Formula  Space group  Theory  Remark  Result  experiment
LiMnF5  Pmmn  r2SCAN+rVV10  -  largest atomic moment 2.36 μB; magnetisation 0.00 T; lead of parallel spins over the best other order -12 meV per magnetic atom  -
triclinic Ca2CrWO6  #2  r2SCAN+U  -  largest atomic moment 2.34 μB; magnetisation 0.00 T; lead of parallel spins over the best other order -24 meV per magnetic atom  -
orthorhombic Cs2MnTe2  #72  DFT-PBE  -  largest atomic moment 4.11 μB; magnetisation 0.00 T; lead of parallel spins over the best other order -145 meV per magnetic atom  -
tetragonal NaCrAs  #129  r2SCAN+rVV10  -  largest atomic moment 3.08 μB; magnetisation 0.00 T; size of the spin polarisation at Fermi level 0.0 %; lead of parallel spins over the best other order -148 meV per magnetic atom  -
Cr2F5  C2/c  r2SCAN+U  -  largest atomic moment 3.06 μB; magnetisation 0.00 T; lead of parallel spins over the best other order -9 meV per magnetic atom  ordered moment = 3.59 μB (for Cr, the larger of two sites', assigned to Cr²⁺, at 2 K, by neutron diffraction, on a powder)
orthorhombic Rb3Ni2O4  #63  DFT-r2SCAN  -  largest atomic moment 0.35 μB; magnetisation 0.07 T; size of the spin polarisation at Fermi level 100 %; lead of parallel spins over the best other order 0.0 meV per magnetic atom  -
CsEuTa2O7  P4/mmm  DFT-r2SCAN  -  largest atomic moment 6.24 μB; magnetisation 0.41 T; size of the spin polarisation at Fermi level 100 %  -
Rb4Mn3F11  P4mm  r2SCAN+U  -  largest atomic moment 4.23 μB; magnetisation 0.15 T; lead of parallel spins over the best other order -23 meV per magnetic atom  -
NaAcRe2O6  Cmcm  DFT-r2SCAN  -  largest atomic moment 1.18 μB; magnetisation 0.00 T  -
cubic Ca8N5  #216  DFT-r2SCAN  -  largest atomic moment 0.15 μB; magnetisation 0.04 T; lead of parallel spins over the best other order 243 meV per magnetic atom  -
LiAgMn2O5  C2/m  r2SCAN+U  the magnetic order is undecided  largest atomic moment 2.65 μB; magnetisation 0.66 T; lead of parallel spins over the best other order 0.0 meV per magnetic atom  -
tetragonal LuFe2Ge2  #139  DFT-r2SCAN  -  largest atomic moment 2.74 μB; magnetisation 0.76 T; size of the spin polarisation at Fermi level 4 %; lead of parallel spins over the best other order 38 meV per magnetic atom  -
tetragonal Mn6Rh5Pt5Zn4  #83  DFT-PBE  -  largest atomic moment 3.47 μB; magnetisation 0.00 T; size of the spin polarisation at Fermi level 0.0 %; lead of parallel spins over the best other order -136 meV per magnetic atom  -
cubic Gd3YSbAs3  #221  DFT-r2SCAN  -  largest atomic moment 7.05 μB; magnetisation 0.00 T; size of the spin polarisation at Fermi level 0.0 %; lead of parallel spins over the best other order -5 meV per magnetic atom  -
monoclinic Mn3CrS3Cl3  #12  DFT-PBE  -  largest atomic moment 4.13 μB; magnetisation 0.00 T; lead of parallel spins over the best other order -55 meV per magnetic atom  -
hexagonal CaMnGe  #189  DFT-r2SCAN  the magnetic order is undecided  largest atomic moment 4.20 μB; magnetisation 0.00 T; size of the spin polarisation at Fermi level 0.0 %; lead of parallel spins over the best other order -152 meV per magnetic atom  CaMnGe (P4/nmm): ordered moment = 3.34 μB (powder, for Mn, neutron diffraction)
cubic TiPtBe2  #225  DFT-r2SCAN  -  largest atomic moment 0.24 μB; magnetisation 0.00 T; size of the spin polarisation at Fermi level 0.0 %; lead of parallel spins over the best other order -3.5 meV per magnetic atom  -
spinel CdFe2O4  #227  r2SCAN+U  -  largest atomic moment 4.02 μB; magnetisation 0.00 T; lead of parallel spins over the best other order -19 meV per magnetic atom  -
Mn3FeSb4  Cmce  DFT-r2SCAN  -  largest atomic moment 3.81 μB; magnetisation 0.95 T; size of the spin polarisation at Fermi level 3 %; lead of parallel spins over the best other order 71 meV per magnetic atom  -
rhombohedral Sr3Pb3Fe2O12  #146  r2SCAN+U  -  largest atomic moment 3.89 μB; magnetisation 0.00 T; lead of parallel spins over the best other order -49 meV per magnetic atom  -
tetragonal Ca4Eu2Mg3  #140  DFT-PBE  -  largest atomic moment 7.02 μB; magnetisation 0.55 T; size of the spin polarisation at Fermi level 27 %; lead of parallel spins over the best other order 3.9 meV per magnetic atom  -
rhombohedral NiFe2TcO6  #146  r2SCAN+U  -  largest atomic moment 3.88 μB; magnetisation 0.56 T; lead of parallel spins over the best other order -208 meV per magnetic atom  -
triclinic Mn(OH)3  #1  r2SCAN+rVV10  -  largest atomic moment 3.23 μB; magnetisation 0.00 T; lead of parallel spins over the best other order -27 meV per magnetic atom  -
monoclinic NiCrVO5  #15  DFT-r2SCAN  -  largest atomic moment 2.34 μB; magnetisation 0.00 T; lead of parallel spins over the best other order -33 meV per magnetic atom  -
B2 MnNi  -  DFT-r2SCAN  -  largest atomic moment 3.78 μB; magnetisation 2.25 T; size of the spin polarisation at Fermi level 39 %; lead of parallel spins over the best other order 17 meV per magnetic atom  -
monoclinic Li2CoMnO4  #10  r2SCAN+U  -  largest atomic moment 2.67 μB; magnetisation 0.00 T; lead of parallel spins over the best other order -39 meV per magnetic atom  -
tetragonal MnMo2N3  #123  DFT-r2SCAN  -  largest atomic moment 2.20 μB; magnetisation 0.00 T; size of the spin polarisation at Fermi level 0.0 %; lead of parallel spins over the best other order -42.6 meV per magnetic atom  -
spinel Co2GeO4  -  DFT-PBE  -  largest atomic moment 2.52 μB; magnetisation 0.96 T; size of the spin polarisation at Fermi level 100 %; lead of parallel spins over the best other order 28 meV per magnetic atom  ordered moment = 3 μB (for Co, roughly)
VO2(R)  -  DFT-PBE  -  largest atomic moment 0.83 μB; magnetisation 0.39 T; size of the spin polarisation at Fermi level 100 %; lead of parallel spins over the best other order 18 meV per magnetic atom  -
orthorhombic Ni7O8  #65  r2SCAN+U  -  largest atomic moment 1.67 μB; magnetisation 0.00 T; lead of parallel spins over the best other order -80 meV per magnetic atom  -
orthorhombic Mn5Be2CN  #25  r2SCAN+rVV10  -  largest atomic moment 3.76 μB; magnetisation 0.42 T; size of the spin polarisation at Fermi level 7 %  -
tetragonal YFe4Ge2  #136  DFT-r2SCAN  -  largest atomic moment 2.70 μB; magnetisation 1.09 T; size of the spin polarisation at Fermi level 31 %; lead of parallel spins over the best other order 31 meV per magnetic atom  YFe4Ge2 (Pnnm): ordered moment = 0.63 μB (polycrystal, for Fe, 1.5 K, neutron powder diffraction)